{"formula": "orthorhombic Ir5 Ti6", "sg": "Cmmm", "case": "neutral Ir interstitial (Ir_i), 33 atoms per supercell", "xc": "optB88-vdW", "density of states within about 0.4 eV of the Fermi level [states/eV per atom]": 0.899}
{"formula": "orthorhombic Ge1 Si3 V1 W1", "sg": "Amm2", "case": "neutral vacancy on the Ge sublattice (v_Ge), 36 atoms per supercell", "xc": "vdW-DF2", "density of states within about 0.4 eV of the Fermi level [states/eV per atom]": 0.446}
{"formula": "tetragonal Hf5 Te4", "sg": "I4/m", "case": "Sb dopant on a Hf site (Sb_Hf) (12-fold site), 1 out of 15", "xc": "r²SCAN", "density of states within about 0.4 eV of the Fermi level [states/eV per atom]": 0.509}
{"formula": "tetragonal Ag1 Cu2 Ni3 Sn2", "sg": "P-4m2", "case": "Au dopant on an Ag site (Au_Ag), 1 out of 4", "xc": "r²SCAN", "density of states within about 0.4 eV of the Fermi level [states/eV per atom]": 0.497}
{"formula": "orthorhombic Ca5 Cu2 In1", "sg": "Fmmm", "case": "neutral vacancy on the In sublattice (V_In), 32 atoms per supercell", "xc": "r2SCAN+SOC", "density of states within about 0.4 eV of the Fermi level [states/eV per atom]": 0.658}
{"formula": "tetragonal Au1 Ba1 Sc1", "sg": "P4/nmm", "case": "Zr dopant on a Sc site (Zr_Sc), 1 out of 8", "xc": "r2SCAN+SOC", "density of states within about 0.4 eV of the Fermi level [states/eV per atom]": 1.149}
{"formula": "cubic La1 O12 Ta4", "sg": "Im-3m", "xc": "r²SCAN", "density of states within about 0.4 eV of the Fermi level [states/eV per atom]": 0.378}
{"formula": "monoclinic N6 Sc1 Zr5", "sg": "C2/m", "xc": "r2SCAN+D3(BJ)", "density of states within about 0.4 eV of the Fermi level [states/eV per atom]": 0.275}
{"formula": "orthorhombic Al3 Nb12 Sn1", "sg": "Pmmm", "case": "neutral vacancy on the Nb sublattice (V_Nb) (site 3 of 5), 32 atoms per supercell", "xc": "optB86b-vdW", "density of states within about 0.4 eV of the Fermi level [states/eV per atom]": 1.139}
{"formula": "monoclinic La4 Pt1 S2 Se1", "sg": "P2/m", "xc": "r2SCAN+SOC", "density of states within about 0.4 eV of the Fermi level [states/eV per atom]": 0.641}
{"formula": "ZnV2O4", "sg": "I41/amd", "measured": "ordered moment = 0.65 μB (for V, 1.8 K, neutron powder diffraction)", "xc": "HSE06", "density of states within about 0.4 eV of the Fermi level [states/eV per atom]": 0.001, "largest spin moment on one atom [μB]": 1.620}
{"formula": "tetragonal Hf1 N4 Ti2 V1", "sg": "P4mm", "case": "Se dopant on a N site (Se_N) (next to 1 Hf and 5 Ti), 1 out of 16", "xc": "r²SCAN", "density of states within about 0.4 eV of the Fermi level [states/eV per atom]": 0.416, "spin polarisation near the Fermi level [%]": 22.32, "net spin moment of the cell [μB]": 8.041, "largest spin moment on one atom [μB]": 1.679}